DFT results

When orthorhombic InAl2Co4Mn [Pmmm] is calculated with DFT (r2SCAN) (remark: doubtful), the electronic density of states near the Fermi level (within about 0.2 eV) is 0.362 states/eV per atom, the spin polarization around the Fermi energy is 49.90 % and the largest local magnetic moment (spin contribution) is 3.321 Bohr magnetons.
When tetragonal Pt2KP2 [I4/mmm] is calculated with rVV10, the calculated band gap Eg is 0.0 eV.
When cubic BiCaNa [F-43m] is calculated with hybrid DFT (HSE06), the calculated band gap Eg is 1.5 eV.
We ran r2SCAN+SOC on Ba2Ge3Si [P-6m2] and found that its mean atomic volume is 28 Å^3/atom.
When tetragonal ordered SrSe0.8Te0.2 [I4/m] is calculated with BEEF-vdW, the formation enthalpy is -2.1 eV/atom.
We ran PET-MAD-S 1.6 (machine-learned potential) on Y2Ga2AlAs5 [R3m] (remark: without LO-TO splitting) and found that its highest phonon wavenumber at q = 0 (without LO–TO splitting) is 361 1/cm.
We ran MVS on rhombohedral MgSnSbBi [R3m] and found that its electronic density of states near the Fermi level (within about 0.2 eV) is 0.076 states/eV per atom.
We ran DFT-PBEsol on orthorhombic CuLi4NBrCl [Imm2] (+1% biaxial strain in the (010) plane) and found that its softest optical mode frequency at q = 0 (negative if unstable) is 87.91 1/cm.
When tetragonal Sn2NiCaGe [I4mm] is calculated with MACE-MPA-0 (machine-learned potential), the mean atomic volume is 23 Å^3/atom.
We ran DFT (r2SCAN) on cubic Al2La6O [Fm-3m] (+0.75% uniaxial strain along [110]) and found that its electronic density of states near the Fermi level (within about 0.2 eV) is 0.912 states/eV per atom, its elastic strain energy is 0.321 meV atom⁻¹ and its stress along the uniaxial loading direction (positive for tension) is 0.474 GPa.
When rhombohedral NbKO3 is calculated with MACE-MPA-0 (machine-learned potential), the mean atomic volume is 14 Å^3/atom. Experimentally, NbKO3 (P4mm) has a volume of 12.98 Å³/atom (diffraction).
We ran r2SCAN+rVV10 on rhombohedral ordered Zn0.25Hg0.75S0.5Te0.5 [R3m] and found that its mean atomic volume is 28 Å^3/atom.
We ran TASK on Au3Cu [Pm-3m] (-1.5% uniaxial strain along [111]) and found that its electronic density of states near the Fermi level (within about 0.2 eV) is 0.303 states/eV per atom and its average band velocity magnitude at EF is 9.685 10⁵ m/s.
We ran TM on NiSi2 [Cmce] and found that its calculated band gap Eg is 0.0 eV.
We ran hybrid DFT (HSE06) on hexagonal PtCo3Mo2 [P-6m2] (remark: doubtful) and found that its softest optical mode frequency at q = 0 (negative if unstable) is -424.3 1/cm.
We ran optB88-vdW on Ga3PAsN [Imm2] and found that its mean atomic volume is 18 Å^3/atom.
When 2H-WS2 (+3.38% shear strain between [11-20] and [0001]) is calculated with DFT (LDA), the softest optical mode frequency at q = 0 (negative if unstable) is 24.86 1/cm.
We ran hybrid DFT (HSE06) on Ba4PBiO [I4mm] (+0.75% shear strain between [100] and [001]) and found that its softest optical mode frequency at q = 0 (negative if unstable) is 32.46 1/cm.
We ran DFT-PBEsol on monoclinic Y2CaS3O [Cm] and found that its mh* (harmonic average over directions) is 0.630 m₀, its Hill-averaged shear modulus GH is 38.00 GPa, its E_Hill is 94.83 GPa, its isotropic Poisson ratio (VRH) is 0.248 and its vL (polycrystal) is 5.666 km/s.
When trigonal SnSi5 [P3m1] is calculated with DFT-PBEsol, the elastic stiffness coefficient c44 is 43.55 GPa, the isotropic Poisson ratio (VRH) is 0.256, the Vickers hardness (empirical model) is 6.938 GPa, the vL (polycrystal) is 6.583 km/s, the speed of sound (shear waves, polycrystal) is 3.769 km/s and the ΘD (elastic) is 443.7 K.
We ran DFT (r2SCAN) on tetragonal Al3Rh2Nb [P4/mmm] (-2% biaxial strain in the (001) plane) and found that its ε⊥ (normal to the (001) plane) is 2.243 %.
We ran vdW-DF-C09 on WIn2SbO8 [Cmmm] and found that its mean atomic volume is 13 Å^3/atom.
When cubic CuMoV2 [Fm-3m] is calculated with DFT (r2SCAN), the electronic density of states near the Fermi level (within about 0.2 eV) is 1.187 states/eV per atom, the unscreened plasma energy averaged over polarisation directions is 4.004 eV and the direction-averaged ρλ is 7.957 10⁻¹⁶ Ω m².
When monoclinic ordered CaIn1.5Ga0.5Te4 [Pm] is calculated with optB88-vdW, the calculated band gap Eg is 0.7 eV.
We ran DFT-PBEsol on orthorhombic Pd2CaAsP3 [Imm2] and found that its formation enthalpy is -0.5 eV/atom.
When KLiCdS2 [P2/c] is calculated with DFT-PBEsol, the Hill-averaged shear modulus GH is 7.48 GPa, the E_Hill is 19.26 GPa, the isotropic Poisson ratio (VRH) is 0.288, the vL (polycrystal) is 2.934 km/s and the speed of sound (shear waves, polycrystal) is 1.601 km/s.
When orthorhombic AgPdSrBa [Amm2] is calculated with LDA+SOC, the electronic density of states near the Fermi level (within about 0.2 eV) is 0.509 states/eV per atom and the average band velocity magnitude at EF is 4.866 10⁵ m/s.
When orthorhombic Cu2ZnSiS4 [Pmn21] is calculated with HLE17, the calculated minimum direct band gap is 2.230 eV. Measurements on it find a smallest direct gap of 3.32 eV (wurtz-stannite, 300 K).
When tetragonal AlNi6Zr [P4/mmm] is calculated with hybrid DFT (HSE06), the elastic stiffness coefficient c33 is 260.1 GPa, the elastic stiffness coefficient c44 is 121.5 GPa, the isotropic Poisson ratio (VRH) is 0.313, the vL (polycrystal) is 6.014 km/s, the speed of sound (shear waves, polycrystal) is 3.138 km/s and the ΘD (elastic) is 458.9 K.
When tetragonal Al2CO [I-42d] is calculated with DFT-PBEsol (remark: without LO-TO splitting), the highest phonon wavenumber at q = 0 (without LO–TO splitting) is 805 1/cm.
We ran DFT-PBEsol on trigonal InNiAu2Cu [P3m1] (on the lattice of CuAu2AgIn) and found that its softest optical mode frequency at q = 0 (negative if unstable) is 45.92 1/cm.
When monoclinic CuCrTe4 [P2/m] (on the lattice of CrAuTe4) is calculated with DFT (r2SCAN), the electronic density of states near the Fermi level (within about 0.2 eV) is 0.250 states/eV per atom, the spin polarization around the Fermi energy is -5.60 % and the largest local magnetic moment (spin contribution) is 3.284 Bohr magnetons.